BaPt2P3 in No. 14, Co at the Pt position (CoPt) (site 1 of 3), substitution level 1/8 | LDA (remark: doubtful) | M_tot per cell: 0.465 μB | largest on-site spin moment: 0.319 μB
CaIr2O6 (11-20) surface in No. 162, 10.5 Å thick film | r2SCAN | IP: 5.70 eV
Hf3VS8 in P2/m, Nb substituting for Hf (site 1 of 3), 1 in 6 | r2SCAN+D3(BJ) | substitution energy E_sub: 2.01 eV
Cs3K2AgSb2 in No. 166, Au at the Ag position (AuAg), substitution level 1/4 | HSE06 | calculated maximum bandgap in the neighbourhood of the Fermi energy: 1.568 eV | calculated energy gap between occupied and unoccupied states: 1.568 eV
Nb3Cr in Fm-3m, (110) surface, 9.0 Å film | r2SCAN | electronic DOS in a window of about ±0.2 eV centered on the Fermi energy: 1.115 states/eV per atom
Ba2In3Bi2, (100)-oriented slab, film thickness ~12 Å, plane indexed on the ordered lattice | LDA | electronic DOS in a window of about ±0.2 eV centered on the Fermi energy: 0.575 states/eV per atom
Cu5Si2S7 in No. 1, Ga at the Si position (GaSi), substitution level 1/4 | r2SCAN | unit-cell parameter a: 5.285 Å | cell parameter along the b axis: 6.362 Å | length of lattice vector c: 8.148 Å | avg. dopant–NN distance (4 neighbors): 2.284 Å | ΔV/V (per-atom volumes): 1.000 %
PtNi4CuAl4 in Amm2 | PBEsol | ΔH_f: -0.60 eV atom⁻¹
LaScIn in P4/nmm, (001) surface, 7.8 Å film | PBEsol+SOC | work function: 2.70 eV
Sc4InC2S in P-6m2, neutral S-on-In antisite, 32-atom cell, from the pure elements | HSE06 (remark: doubtful: it includes the strain energy of another functional's geometry) | ΔE_f: -0.87 eV
LuVO4 (lutetium orthovanadate) in No. 15, Pd at the Lu position (Pd_Lu), substitution level 1/4 | r2SCAN | substitution energy E_sub: 11.06 eV
Cu4SiGeSe6 in Cm | AK13 | effective mass of electrons: 0.19 mₑ
ordered FeCoSi0.5Ge0.5 in No. 31 | PET-OMat-S (machine-learned potential) | ΔH_f: -0.25 eV atom⁻¹
VNICl3 in No. 2, two-dimensional structure, 2 ML | HLE17 (remark: doubtful) | hole effective mass (harmonic mean over directions): 2.020 mₑ
Ag8Cu in P-3m1, neutral Cu-on-Ag antisite (site 4 of 4), 36-atom cell, Ag-rich | r2SCAN | ΔE_f: 0.06 eV
Ba2TiS3Se in No. 71 | HSE06 | calculated minimum direct energy gap: 0.661 eV
TaNbCo5Ni in No. 123, Fe at the Co position (FeCo) (next to 8 Co and 4 Nb), substitution level 1/20 | r2SCAN (remark: doubtful: the cells may be in different spin or electronic states, so their differences needn't come from the stated change) | substitution energy E_sub: -0.79 eV
Ti2MoGe6 (001) surface in No. 21, 13.4 Å thick film | LDA | electronic DOS in a window of about ±0.2 eV centered on the Fermi energy: 0.672 states/eV per atom
Ta3S5 in P1 | r2SCAN | unit-cell parameter a: 5.795 Å | cell parameter along the b axis: 7.132 Å | length of lattice vector c: 7.890 Å
Co7Al in Fm-3m, neutral B interstitial, 32-atom cell | r2SCAN (remark: doubtful) | M_tot per cell: 44.63 μB
HfV3N4 in Pm-3m | r2SCAN | volume per atom: 9.5 Å3/atom
Cu2HgSiS4 in No. 121 | PBEsol | hole effective mass (harmonic mean over directions): 0.332 mₑ
Ta3W4Mo2 (10-10) surface in No. 164, 7.8 Å thick film | HSE06 | calculated bandgap energy: 0.00 eV
CsAuSe3 (001) surface in No. 15, 7.1 Å thick film | r2SCAN | conduction band minimum below the vacuum level: 3.28 eV
Pt3Sn2 in No. 63, neutral H interstitial (H_i), cell size N_atoms = 30 | optB88-vdW | electronic DOS in a window of about ±0.4 eV centered on the Fermi energy: 0.366 states/eV per atom
LiLa2FeO6 in R-3, Br substituting for Li, 1 in 4 | r2SCAN (remark: not the ground state) | unit-cell parameter a: 5.544 Å | length of lattice vector c: 13.26 Å | avg. dopant–NN distance (6 neighbors): 1.965 Å | ΔV/V (per-atom volumes): 4.912 %
Y3C, (11-20)-oriented slab, ≈7 Å thick, Y → La substitution at the outermost Y sites | PBEsol | average nearest-neighbour interatomic distance: 2.556 Å | separation of the outermost nuclei along the surface normal: 5.763 Å | nearest-neighbor distance between a substituted site and the rest of the film: 2.323 Å
ScNiZn3 in No. 221, neutral antisite Zn on the Ni sublattice (ZnNi), cell size N_atoms = 30 | r2SCAN | average outward displacement of the defect's nearest neighbors: 0.050 Å | maximum change in position of a host atom: 0.052 Å
Ti2SnN in P63/mmc, (11-20) surface, 4.7 Å film | PET-OMAD-S (machine-learned potential) | E_surf: 1.75 J/m2
Sc3Au2Cu in No. 164, Hf at the Sc position (HfSc) (next to 4 Au and 4 Cu), 16.7% Hf doping | HSE06 | electronic DOS in a window of about ±0.4 eV centered on the Fermi energy: 0.501 states/eV per atom
Heusler MnCo2Si in No. 225 | MACE-MPA-0 (machine-learned potential) | volume per atom: 11.0 Å3/atom; vs expt.: volume 11.09 Å³/atom (diffraction)
RuFeTe4 in P2/m, I substituting for Te (3-fold site), 1 in 16 | r2SCAN | M_tot per cell: 1 μB | largest on-site spin moment: 0.377 μB